First-principles data

crystal, space group, case, measured, functional, remark, result
cubic GaSb, -, at 1 gigapascals, "GaSb (F-43m) at ambient pressure: shear modulus = 34.2 GPa (isotropic average of measured elastic constants), C11 = 88.34 GPa (single crystal, 300 K), C12 = 41.2 GPa (single crystal, 298 K, adiabatic), C44 = 43.3 GPa (single crystal, 298 K, adiabatic); GaSb (cubic, F-43m) at ambient pressure: Young's modulus = 76 GPa (298 K); GaSb (sphalerite, F-43m) at ambient pressure: Poisson's ratio = 0.3", PET-OMAD-S (machine-learned potential), -, arithmetic mean of the Voigt and Reuss shear moduli 26.15 GPa; E_Hill 67.32 GPa; C11 75.22 GPa; C12 41.48 GPa; C44 35.08 GPa; ν_H 0.287
Pd₇In, "Fm-3m, No. 225", -, -, DFT-PBEsol, -, average volume per atom 15.0 Å3/atom
LaPdGeO, "P4/nmm, No. 129", -, -, MACE-MPA-0 (machine-learned potential), doubtful: it relaxed to a cell whose proportions differ from the given one's by over 8%, average volume per atom 17.9 Å3/atom
In₃Al₂PSb₄, "R3m, No. 160", "biaxial ε_∥ = +3%, (0001) plane", -, DFT-PBEsol, without LO-TO splitting, ω_max(Γ) 405 cm⁻¹
C15 ZrCo2, Fd-3m, +1.6% uniaxial strain along [001], -, DFT-HSE06, -, calculated VBM–CBM gap 0.00 eV
Au₂In₂Sb, "P-3m1, No. 164", -4.5% axial strain in the [11-20] direction, -, PET-OMAD-S (machine-learned potential), -, strain-induced change in total energy 2.056 meV atom⁻¹; tension-positive uniaxial stress -0.595 GPa
Ti₃C₂N, "I4/mmm, No. 139", -, -, DFT-r2SCAN, -, ΔE_f -1.38 eV atom⁻¹
NiAl₄Ga, "P4/mmm, No. 123", -, -, DFT-HSE06, -, average volume per atom 16.5 Å3/atom